{"compound": "In2Zn", "space_group": "Fm-3m, cubic", "method": "PBEsol", "elastic-constant Debye temperature T_D [K]": 161.6}
{"compound": "zinc-blende InP", "space_group": "F-43m, cubic", "system": "uniaxially strained by -0.75% along [001]", "method": "PBE", "m_e* [m0]": 0.05, "experiment": "unstrained InP (cubic, F-43m): electron mass = 0.08 m_e"}
{"compound": "CHfNZr", "space_group": "P4/mmm, tetragonal", "method": "PBEsol", "remark": "without LO-TO splitting", "top zone-centre optical mode [cm-1]": 549}
{"compound": "ordered Sc0.5Al0.5N", "space_group": "P4/mmm, tetragonal", "method": "PBEsol", "elastic stiffness constant C33 [GPa]": 404.7, "elastic stiffness constant C44 [GPa]": 201.4, "Poisson's ratio (Hill)": 0.190, "longitudinal sound velocity v_l (polycrystalline) [km s⁻¹]": 10.54, "polycrystalline transverse sound velocity [km s⁻¹]": 6.527, "elastic-constant Debye temperature T_D [K]": 996.3}
{"compound": "alpha-Ca", "system": "ε_biax = +1% in the (111) plane", "method": "r²SCAN", "electrical resistivity at 300 K [μΩ cm]": 5.7, "experiment": "unstrained Ca (Fm-3m): resistivity = 3.5 μΩ cm (293 K)"}
{"compound": "Zn2STe", "space_group": "P3m1", "method": "PET-OMAD-S (machine-learned potential)", "Voigt–Reuss–Hill shear modulus [GPa]": 26.09, "E_VRH [GPa]": 68.18, "elastic stiffness constant C11 [GPa]": 98.02, "elastic stiffness constant C12 [GPa]": 43.60, "elastic stiffness constant C13 [GPa]": 32.02, "elastic stiffness constant C33 [GPa]": 118.7}
{"compound": "half-Heusler NiSbSc", "space_group": "F-43m, cubic", "method": "LDA", "theoretical band gap [eV]": 0.29, "experiment": "band gap = 0.38 eV (Arrhenius fit of resistivity)"}
{"compound": "rhombohedral Al4C3", "system": "(0001) biaxial strain, ε_∥ = -2.4%, ε_⊥ = 0", "method": "PBEsol", "wavenumber of the lowest-lying optical phonon at the Brillouin zone centre (negative if imaginary) [cm-1]": 164.2}
{"compound": "T2-Al2C2Mg", "space_group": "P-3m1, trigonal", "method": "HSE06@PBE", "theoretical min. direct gap [eV]": 3.924}
{"compound": "YGaN2", "space_group": "P-4m2", "system": "-2% biaxial strain in the (001) plane", "method": "r²SCAN", "theoretical band gap [eV]": 0.88}
{"compound": "In4N3Sb", "space_group": "P-43m, cubic", "method": "LDA", "formation energy [eV per atom]": 0.17}
{"compound": "Pd", "space_group": "Fm-3m", "system": "-1% biaxial strain in the (001) plane", "method": "PBE", "in-plane ρ_0 × λ (⊥ c) [10⁻¹⁶ Ω m²]": 4.232, "bulk resistivity × MFP, c direction [10⁻¹⁶ Ω m²]": 4.253, "energy relative to the unstrained structure [meV/atom]": 1.274, "average in-plane stress (tensile positive) [GPa]": -1.309}